First-principles data

crystal & symmetry & case & lab value & theory & remark & result \\
\hline
Tb$_6$Zr$_6$N$_{11}$ & #166 & - & - & r²SCAN & 4f moments left out; the magnetic order is undecided & net magnetic moment 0.02 μB/atom \\
Mg$_2$BeS$_3$ & #36 & phosphorus on the sulfur site (PS) & - & the study of a defect (r2SCAN, along one configuration coordinate) & - & room-temperature width of the acceptor's emission band 0.45 eV; defect's Huang-Rhys factor 10.9 \\
CuAl2-type Ta$_2$Ni(110) slab & - & - & - & r²SCAN & on the first side of (110), nearest to Ni and Ta & barrier to splitting adsorbed H2 in r2SCAN 0.14 eV; transition-state energy for splitting H2 in r2SCAN -0.13 eV; energy of H2's fragments side by side in r2SCAN -0.53 eV \\
NbW2S5Cl & P-3m1 & - & - & HSE06+D3 & - & calculated band gap 0.71 eV \\
CsGa(NH$_2$)F$_3$ & #19 & - & - & HSE06 & - & calculated band gap 5.42 eV \\
Bi2Ti5Sn17O48 & C2 & - & - & r2SCANh & - & net magnetic moment 0.00 μB/atom \\
pucherite (BiVO$_4$) & - & - & - & r²SCAN & - & net magnetic moment 0.00 μB/atom \\
Cu3MnS4 & P-43m & neutral Cu vacancy & - & r²SCAN & - & change of the net moment by a vacancy 0.00 μB \\
Hf$_3$Cu$_4$Sn$_4$ & #121 & - & - & r²SCAN & - & calculated band gap 0.00 eV \\
Zn6Al10B & R3m & - & - & r²SCAN & - & formation energy 0.10 eV/atom \\
Li$_3$Ir$_3$In$_2$(211) slab & #115 & - & - & r2SCAN+rVV10 & - & surface energy 1.42 J/m2 \\
Hf$_4$AsN$_4$Te & #187 & - & - & r²SCAN & - & net magnetic moment 0.00 μB/atom \\
Sc$_2$CS(10$\bar{1}$1) slab & #194 & - & - & r²SCAN & - & surface energy 1.55 J/m2 \\
Ca$_4$GeSi & #26 & - & - & r²SCAN & - & shear modulus 24 GPa; Young's modulus 59 GPa \\
Y$_3$O$_4$F & #12 & - & - & r²SCAN & - & volume 13.5 Å³/atom \\
Sr$_4$BeSb$_2$Te$_2$ & #49 & - & - & r2SCAN+rVV10, for its lowest face & - & surface energy 0.41 J/m²; ionisation energy of the face 3.83 eV \\
Gd3Si6N11 & P4bm & (111) surface & - & r²SCAN & - & surface energy 1.91 J/m2 \\
YB4 & P4/mbm & (201) surface & - & r²SCAN & - & surface energy 2.15 J/m2 \\
KTi₉SnSb₁₀ & No. 191 & - & - & r2SCAN+rVV10 & - & volume 24.2 Å³/atom \\
CuZn2AlS4 & I-42m & (110) surface & - & r²SCAN & - & surface energy 0.61 J/m2 \\
monoclinic SmNbO$_4$ & - & - & band gap = 4.95 eV (monoclinic fergusonite, powder, UV-vis diffuse reflectance) & r²SCAN & 4f levels left out & calculated band gap 4.19 eV \\
Zr$_2$Ge$_3$ & #59 & - & - & r²SCAN & - & volume 18.5 Å³/atom \\
RbScTe$_2$ & #194 & - & - & HSE06 & - & calculated band gap 1.62 eV \\
InGa$_3$O$_6$ & #8 & - & - & r²SCAN & - & formation energy -1.99 eV/atom \\
Ca8PbCu7F32 & P2 & - & - & r2SCAN+U & - & density 4.23 g/cm³; energy above competing phases 18 meV/atom \\
Pb$_3$O$_2$(OH)$_2$ & #114 & gap: HSE06, wavelength: 589, thickness: 500 & - & an independent-particle absorption spectrum with spin-orbit coupling (r2SCAN, with HSE06's shift) & - & calculated height of the onset of absorption above the band gap with spin-orbit coupling 0.18 eV; refractive index at 589 nm with spin-orbit coupling 2.30; birefringence at 589 nm with spin-orbit coupling 0.047 \\
PdTi$_{39}$N$_{40}$ & #87 & neutral nitrogen vacancy (VN), N-rich growth conditions & - & r²SCAN & - & formation energy 0.46 eV \\
Mg$_4$As$_2$Te & #119 & - & - & HSE06 & - & complexity factor of the holes in HSE06 0.8; hole mass in HSE06, in the lightest direction 0.71 mₑ; hole mass in HSE06, in the heaviest direction 1.35 mₑ; least vertical distance from the holes' band to the next, near its edge, in HSE06 0.10 eV; assured complexity factor of the holes in HSE06 0.8; assured density-of-states mass of the holes in HSE06 0.75 mₑ \\
UPt$_4$Au & #216 & - & band gap = 0 eV (a metal, no gap) & r²SCAN & - & calculated band gap 0.00 eV \\
Tl11Nb8Se16 & R3m & - & - & r2SCAN+rVV10 & - & calculated band gap 0.00 eV \\
InTi2N2 & P4/nmm & - & - & r²SCAN & - & density 6.06 g/cm³; energy above competing phases 145 meV/atom; cohesive energy 5.68 eV/atom; states at Fermi level 0.42 per eV per atom \\
LaPrSn$_6$ & #123 & - & - & r²SCAN & - & shear modulus 25 GPa; Young's modulus 66 GPa \\